Simulation summary

At the PBEsol level, ordered LaInSi<sub>1.5</sub>Ge<sub>0.5</sub> [No. 156] shows a DOS within ~0.4 eV of E<sub>F</sub> of 0.394 states/eV per atom, a shear modulus (VRH average) of 30.72 GPa, an aggregate Young's modulus Y (VRH) of 80.36 GPa, a Γ-point frequency of the computational cell's topmost phonon branch of 302.6 cm^-1, a ΔH<sub>mix</sub> relative to LaInSi<sub>2</sub> (P-3m1) and LaInGe<sub>2</sub> (P-3m1) of 19.76 meV per atom and a ν (Hill average) of 0.308.
According to TPSS, Rh<sub>4</sub>NiPtAl<sub>6</sub> [No. 139] has a DOS within ~0.4 eV of E<sub>F</sub> of 0.425 states/eV per atom.
At the PBEsol level, Fe5CoTe6 [R-3] (remark: doubtful) shows a DOS within ~0.4 eV of E<sub>F</sub> of 0.906 states/eV per atom, a spin polarization near the Fermi level of -15.18 %, a shear modulus (VRH average) of 58.77 GPa, an aggregate Young's modulus Y (VRH) of 148.3 GPa, a Γ-point frequency of the computational cell's topmost phonon branch of 238.6 cm^-1 and a largest local spin magnetic moment μ<sub>spin</sub> of 1.889 μ_B.
According to PBEsol, W<sub>10</sub>AgAu [No. 12] has a DOS within ~0.4 eV of E<sub>F</sub> of 0.669 states/eV per atom, a shear modulus (VRH average) of 70.23 GPa, an aggregate Young's modulus Y (VRH) of 194.7 GPa, a ν (Hill average) of 0.386, an aggregate compressional wave velocity V<sub>P</sub> of 4.507 km s⁻¹ and a S-wave velocity of the polycrystalline material of 1.940 km s⁻¹.
According to HSE06, Y<sub>2</sub>ScPt<sub>6</sub>Pd<sub>3</sub> [No. 12] ((010)-plane biaxial strain: +1.5%, cell clamped out of plane) has a DOS within ~0.4 eV of E<sub>F</sub> of 0.471 states/eV per atom, an E(ε) − E(0) of 8.881 meV per atom and a direction-averaged in-plane stress σ<sub>ip</sub> (positive for tension) of 5.540 GPa.
According to LDA, NbVF<sub>6</sub> [No. 139] (under uniaxial strain of +1% in the [110] direction) has a DOS within ~0.4 eV of E<sub>F</sub> of 0.557 states/eV per atom and a largest local spin magnetic moment μ<sub>spin</sub> of 2.221 μ_B.
According to HSE06, TaNb<sub>2</sub>C<sub>3</sub> [No. 129] has a DOS within ~0.4 eV of E<sub>F</sub> of 0.270 states/eV per atom.
At the vdW-DF-cx level, TiSn3S6Te2 [P3m1] (-4.5% uniaxial strain along [11-20], other dimensions held) shows a DOS within ~0.4 eV of E<sub>F</sub> of 0.314 states/eV per atom.
At the MGGAC level, AgCu<sub>2</sub>AsTe<sub>4</sub> [No. 31] shows a DOS within ~0.4 eV of E<sub>F</sub> of 0.253 states/eV per atom.
At the HSE06 level, ordered Ba<sub>0.5</sub>Ca<sub>0.5</sub>Mg [No. 12] shows a DOS within ~0.4 eV of E<sub>F</sub> of 0.782 states/eV per atom.
At the PBEsol level, Hf<sub>4</sub>GaGe [No. 97] shows a DOS within ~0.4 eV of E<sub>F</sub> of 0.774 states/eV per atom and a Γ-point frequency of the computational cell's topmost phonon branch of 238.3 cm^-1.
At the r2SCAN level, Co2NiSi3P6 [C2] (+1.2% biaxial strain in the (010) plane) shows a DOS within ~0.4 eV of E<sub>F</sub> of 0.466 states/eV per atom, an E(ε) − E(0) of 2.167 meV per atom and a direction-averaged in-plane stress σ<sub>ip</sub> (positive for tension) of 1.789 GPa.
At the r2SCAN level, Fe<sub>2</sub>PbO<sub>4</sub> [No. 227] (remark: not the ground state; doubtful: two programs disagree under PBEsol) shows a DOS within ~0.4 eV of E<sub>F</sub> of 0.275 states/eV per atom.
At the r2SCAN level, MnGa<sub>4</sub> [No. 229] (+1% equibiaxial strain in (111)) shows a DOS within ~0.4 eV of E<sub>F</sub> of 0.248 states/eV per atom, a Γ-point frequency of the computational cell's topmost phonon branch of 341.6 cm^-1, a largest local spin magnetic moment μ<sub>spin</sub> of 2.048 μ_B, an E(ε) − E(0) of 2.208 meV per atom and a direction-averaged in-plane stress σ<sub>ip</sub> (positive for tension) of 1.994 GPa. Experiment gives unstrained MnGa4 (cubic PtHg4 type, Im-3m) an ordered moment of 0.8 μB (for Mn, 1.5 K, neutron powder diffraction).
According to LDA, ordered YScSe<sub>1.5</sub>S<sub>0.5</sub> [No. 6] has a DOS within ~0.4 eV of E<sub>F</sub> of 0.423 states/eV per atom.
At the PBEsol level, Co2VSi3 [P-4m2] shows a DOS within ~0.4 eV of E<sub>F</sub> of 0.457 states/eV per atom.
According to HISS, La<sub>3</sub>Y<sub>3</sub>InGa<sub>2</sub>Ge<sub>3</sub> [No. 5] (+3% equibiaxial strain in (001)) has a DOS within ~0.4 eV of E<sub>F</sub> of 0.561 states/eV per atom, an E(ε) − E(0) of 20.93 meV per atom and a direction-averaged in-plane stress σ<sub>ip</sub> (positive for tension) of 4.002 GPa.
At the r2SCAN+SOC level, AlNiPt2 [P4/mmm] shows a DOS within ~0.4 eV of E<sub>F</sub> of 0.550 states/eV per atom, a largest local spin magnetic moment μ<sub>spin</sub> of 0.625 μ_B and a max. abs. orbital moment on a single atom of 0.021 μ_B.
According to r2SCAN, Ta<sub>6</sub>TiVCo<sub>4</sub> [No. 38] has a DOS within ~0.4 eV of E<sub>F</sub> of 0.963 states/eV per atom, a Γ-point frequency of the computational cell's topmost phonon branch of 324.6 cm^-1 and a ΔH<sub>mix</sub> relative to Ta<sub>3</sub>TiCo<sub>2</sub> (Fmm2) and Ta<sub>3</sub>VCo<sub>2</sub> (Fmm2) of 0.523 meV per atom.
At the WC level, Nb11Cu [Immm] shows a DOS within ~0.4 eV of E<sub>F</sub> of 1.140 states/eV per atom.
At the SOGGA11 level, Co<sub>3</sub>Ir [No. 187] shows a DOS within ~0.4 eV of E<sub>F</sub> of 1.323 states/eV per atom, a spin polarization near the Fermi level of -21.44 % and a largest local spin magnetic moment μ<sub>spin</sub> of 1.693 μ_B.
At the optPBE-vdW level, NiAs-type niobium(II) sulfide shows a DOS within ~0.4 eV of E<sub>F</sub> of 0.652 states/eV per atom.
At the r2SCAN level, Sc<sub>2</sub>InS [No. 12] shows a DOS within ~0.4 eV of E<sub>F</sub> of 0.469 states/eV per atom.
According to HSE06, Co4Ni4AsP3 [I4mm] (at 10 GPa) has a DOS within ~0.4 eV of E<sub>F</sub> of 0.184 states/eV per atom.